Calculations on NiZnSn2 (P-3m1) (-2% biaxial strain in the (0001) plane) with LDA yield a volume per atom of 17.6 Å^3/atom.
Calculations on Ge4SnSeTe4 (R3m, rhombohedral) with PBEsol yield a volume per atom of 26.2 Å^3/atom.
When CO2 (Pa-3) is measured, the volume is 14.82 Å³/atom (150 K, diffraction). With optB88-vdW, we obtain for CO2 (C2/c) a volume per atom of 7.8 Å^3/atom.
In experiments on In2O3 (Ia-3), the volume is 12.94 Å³/atom (diffraction). With revPBE, we obtain for bixbyite indium oxide a volume per atom of 14.1 Å^3/atom.
With PBEsol, we obtain for Sr4ZrTi3O12 (strontium zirconium titanium oxide) (Pmmm, orthorhombic) (+1% biaxial strain in the (010) plane) a volume per atom of 12.6 Å^3/atom.
Calculations on InGaAl2O6 (indium gallium aluminum oxide) (Cm, monoclinic) (+4.5% biaxial strain in the (100) plane) with MACE-MPA-0 (machine-learned potential) yield a volume per atom of 11.7 Å^3/atom.
Calculations on the Re-Ni-Pt-Ga compound ReNiPt4Ga2 (R-3m, rhombohedral) with PET-OMat-S (machine-learned potential) yield a volume per atom of 15.0 Å^3/atom.
Calculations on the Ir-Cd compound Ir4Cd (R-3m, rhombohedral) (+1.5% biaxial strain in the (0001) plane) with r2SCAN yield a volume per atom of 15.4 Å^3/atom.
With r2SCAN, we obtain for BaSrMn2O6 (barium strontium manganese oxide) (P-6m2, hexagonal) (no spin) a volume per atom of 12.6 Å^3/atom.
Calculations on the Mn-Fe-Co compound MnFeCo2 (P4mm, tetragonal) with MEAM (force field) yield a volume per atom of 11.5 Å^3/atom.
With vdW-DF-cx, we obtain for LiYAgP2 (Pmmm) a volume per atom of 17.2 Å^3/atom.
Calculations on the Ir-Al compound IrAl2 (P4/mmm, tetragonal) (+1.5% uniaxial strain along [110]) with PBEsol yield a volume per atom of 17.0 Å^3/atom.
Calculations on PdNiGe2 (Pmn21) with PET-OMAD-S (machine-learned potential) yield a volume per atom of 14.6 Å^3/atom.
Calculations on the Co-Pt-Cu compound CoPt3Cu2 (P3m1, trigonal) (-3% biaxial strain in the (11-20) plane) with EAM (force field) yield a volume per atom of 12.7 Å^3/atom.
In experiments on unstrained SiC (F-43m), the volume is 10.35 Å³/atom (diffraction). Calculations on β-silicon carbide (-1% biaxial strain in the (001) plane) with PBE+D3(BJ) yield a volume per atom of 10.2 Å^3/atom.
Calculations on W3Hf4MoSi8 (tungsten hafnium molybdenum silicide) (Pm, monoclinic) with LDA yield a volume per atom of 15.0 Å^3/atom.
Calculations on Co2PtNiSi4 (cobalt platinum nickel silicide) (Pm, monoclinic) (-3% biaxial strain in the (001) plane) with GFN1-xTB (tight binding) (remark: doubtful: it relaxed to a cell whose proportions differ from the given one's by over 8%) yield a volume per atom of 13.4 Å^3/atom.
Calculations on MgZnGa4O8 (magnesium zinc gallium oxide) (F-43m, cubic) with PBE yield a volume per atom of 10.8 Å^3/atom.
With Stillinger-Weber (force field), we obtain for CdHg2ZnTe4 (cadmium mercury zinc telluride) (Pmm2, orthorhombic) (+1.2% uniaxial strain along [001]) a volume per atom of 32.5 Å^3/atom.
Measurements on AlAs (F-43m) find a volume of 22.67 Å³/atom (diffraction). With MACE-MPA-0 (machine-learned potential), we obtain for wurtzite AlAs (P63mc) a volume per atom of 23.5 Å^3/atom.
Calculations on Cd5Se2Te3 (I-4m2, tetragonal) (at 4 GPa) with r²SCAN+rVV10 yield a volume per atom of 29.9 Å^3/atom.
With r2SCAN, we obtain for LaLuAl2O6 (lanthanum lutetium aluminum oxide) (P-3m1, trigonal) (at 6 GPa) a volume per atom of 12.0 Å^3/atom.
With SevenNet-l3i5+D3(BJ) (machine-learned potential), we obtain for ZrPtS4 (zirconium platinum sulfide) (P2/m, monoclinic) a volume per atom of 19.4 Å^3/atom.
As measured, Fe4N (P-43m) has a volume of 10.89 Å³/atom (diffraction). Calculations on tetrairon nitride (Pm-3m, cubic) with SevenNet-0 (machine-learned potential) yield a volume per atom of 10.0 Å^3/atom.
Calculations on In2TeS (Ima2, orthorhombic) (+2.4% biaxial strain in the (001) plane) with PET-MAD-S 1.6 (machine-learned potential) yield a volume per atom of 31.0 Å^3/atom.
Calculations on In2PAs (R3m, rhombohedral) (+1.2% biaxial strain in the (0001) plane) with PBE+D3(BJ) yield a volume per atom of 27.7 Å^3/atom.
Calculations on CoNiSi4 (cobalt nickel silicide) (R-3m, rhombohedral) with CHGNet 0.3.0 (machine-learned potential) yield a volume per atom of 13.0 Å^3/atom.
With Stillinger-Weber (force field), we obtain for Cd3Hg3S4Se2 (Cm, monoclinic) a volume per atom of 25.9 Å^3/atom.
When unstrained GaInO3 (P63/mmc) is measured, the volume is 11.42 Å³/atom (diffraction). Calculations on GaInO3 (R32) (-1.5% uniaxial strain along [0001]) with r2SCAN yield a volume per atom of 11.1 Å^3/atom.
With PBE+D3(BJ), we obtain for W2Mo2SeTe7 (Pm, monoclinic) (-1% biaxial strain in the (001) plane) a volume per atom of 24.0 Å^3/atom.
With r2SCAN, we obtain for the Fe-Co-Ni compound Fe3Co2Ni (P-3m1, trigonal) a volume per atom of 11.4 Å^3/atom.
With PET-MAD-S 1.6 (machine-learned potential), we obtain for CdSnMoO6 (P312) a volume per atom of 12.7 Å^3/atom.